Within r²SCAN, ordered Hg0.5Zn0.5S (space group Pmn21, orthorhombic) is found to have a d_NN(Zn–S) of 2.32 Å and a d_NN(Hg–S) of 2.54 Å. InSb4F13 (space group I-4, tetragonal) was studied in r²SCAN, where its E_form equals -2.42 eV per atom. Within r²SCAN + spin-orbit coupling, RbCaICl2 (space group P4/mmm, tetragonal) is found to have a spin-orbit-induced spin splitting in the valence band of 0.00 meV, a valence-band spin-splitting constant of 0.00 eV Å, a conduction-band spin splitting Δ_c of 0.00 meV and a CB spin-splitting coefficient α of 0.00 eV Å. Within r²SCAN+rVV10 shifted to the HSE06 gap, Cs4Au2BiP (space group Amm2, orthorhombic) is found to have a RI at 589 nm (along a) of 3.77, a n (E ∥ b, λ = 589 nm) of 2.43 and a refractive index along the c axis at 589 nm of 3.40. Within r²SCAN+rVV10, C20H14CuN10O14S4 (space group P-1, triclinic) is found to have a cell volume per atom of 11.2 A^3/atom. Hf2WFe5B2 (space group P4/mbm, tetragonal) was studied in r²SCAN, where its largest on-site spin moment (sphere-integrated) equals 0.43 μB, its average spin splitting in the highest 1 eV of occupied states equals 0.012 eV, its average spin splitting in the lowest 1 eV of unoccupied states equals 0.016 eV and its maximum current spin polarization equals 7 %. Zr2Ni2Si3 (space group Cmcm) was studied in r²SCAN, where its unscreened intraband plasma energy equals 2.23 eV, its minimum Drude plasma frequency over polarization directions equals 1.60 eV, its lowest volume plasmon energy E_p equals 18.40 eV, its solar absorptivity of the opaque material equals 46 %, its visible light transmission (VLT) through a 10 nm film equals 22 % and its spectral width of the indefinite-permittivity range equals 0.00 eV. Within r²SCAN, MgZn2-type EuMg2 is found to have a Eu 5d orbital occupancy per atom of 2.0, a centre of gravity of the occupied Eu 5d states with respect to the Fermi energy of -1.34 eV, a Eu 4f orbital occupancy per atom of 6.9 and a centre of gravity of the occupied Eu 4f states with respect to the Fermi energy of -0.45 eV. Within r²SCAN+rVV10, C5H5CoN7O2 (space group P21/c, monoclinic) is found to have an E_form of -0.02 eV per atom. HfNb2B4 (space group Immm, orthorhombic) was studied in r²SCAN, where its compression modulus equals 268 GPa. Within r²SCAN, Ba2RuOF6 (space group Cc, monoclinic) is found to have a Ba 5p orbital occupancy per atom of 5.9, an occupied Ba 5p band centre relative to the VBM of -11.26 eV, a Ru 4d orbital occupancy per atom of 5.9, an occupied Ru 4d band centre relative to the VBM of -3.41 eV, an O 2p orbital occupancy per atom of 4.7 and an occupied O 2p band centre relative to the VBM of -5.17 eV. MnFeSiO4 (space group Pnma) was studied in HSE, where its computed E_g equals 3.03 eV. Within r²SCAN, Li9Mg3(PO4)4F3 (space group P63, hexagonal) is found to have an energy separation between the two highest valence bands of 0.01 eV. BaAuGe (space group P-6m2, hexagonal) was studied in r²SCAN, where its electric field gradient V_zz at Ba equals -8.86 ×10²¹ V/m², its quadrupole asymmetry parameter for barium equals 0.00, its Ba NQCC (absolute value) equals 50.6 MHz, its highest ν_NQR(Ba) equals 25.3 MHz, its electric field gradient V_zz at Ge equals -6.66 ×10²¹ V/m² and its quadrupole asymmetry parameter for germanium equals 0.00. Within r²SCAN, La2NiSn3 (space group Cm, monoclinic) is found to have an elastic shear modulus of 31.4 GPa, a Young's modulus E of 81.4 GPa, a Poisson's ratio of 0.30, a theoretical density of 7.41 g cm⁻³, a bulk modulus (K) of 66.1 GPa and a universal anisotropic index of 0.56. Ca2CuZn2As3 (space group P63/mmc, hexagonal) was studied in r²SCAN, where its electric field gradient V_zz at Ca equals -0.163 ×10²¹ V/m², its quadrupole asymmetry parameter for calcium equals 0.00, its Ca NQCC (absolute value) equals 0.161 MHz, its highest ν_NQR(Ca) equals 0.034 MHz, its electric field gradient V_zz at Cu equals 9.42 ×10²¹ V/m² and its quadrupole asymmetry parameter for copper equals 0.00. CsAg2MnCl6 (space group P-1, triclinic) was studied in r²SCAN+U+rVV10, where its E_form equals -1.22 eV per atom. Within r²SCAN, Ca2CuAu4Ge3 (space group P-4m2, tetragonal) is found to have an unscreened intraband plasma energy of 4.85 eV, a minimum Drude plasma frequency over polarization directions of 4.16 eV, a lowest volume plasmon energy E_p of 12.82 eV, a −ε′/ε″ (633 nm) of 0.30, a solar absorptivity of the opaque material of 39 % and a visible light transmission (VLT) through a 10 nm film of 29 %. Within r²SCAN+rVV10, LuSBr (space group Pmmn) is found to have a compression modulus of 28 GPa. Within r²SCAN, TbCuS2 (space group P21/c) is found to have a hole mass along an axis tilted 6° from [101] of 0.39 m_e, a hole mass along an axis tilted 9° from [10−1] of 1.3 m_e and a hole effective mass along b of 1.6 m_e. Sr2FeAlO6 (space group Fm-3m, cubic) was studied in r²SCAN+U, where its cell volume per atom equals 10.8 A^3/atom. KLi2I3 (space group P-4m2) was studied in r²SCAN+rVV10, where its average Bader charge of K equals 0.84 e, its average Bader charge of Li equals 0.89 e and its average Bader charge of I equals -0.87 e. ErAu2 (space group I4/mmm, tetragonal) was studied in r²SCAN, where its cell volume per atom equals 20.2 A^3/atom. In experiments on ErAu2 (I4/mmm), the volume is 19.94 Å³/atom (diffraction). Within r²SCAN, YScNi2Sb2 (space group Pm, monoclinic) is found to have an E above hull of 14 meV per atom, an E_coh of 4.73 eV per atom, a theoretical density of 6.86 g cm⁻³ and an E_form (SOC) of -0.972 eV per atom.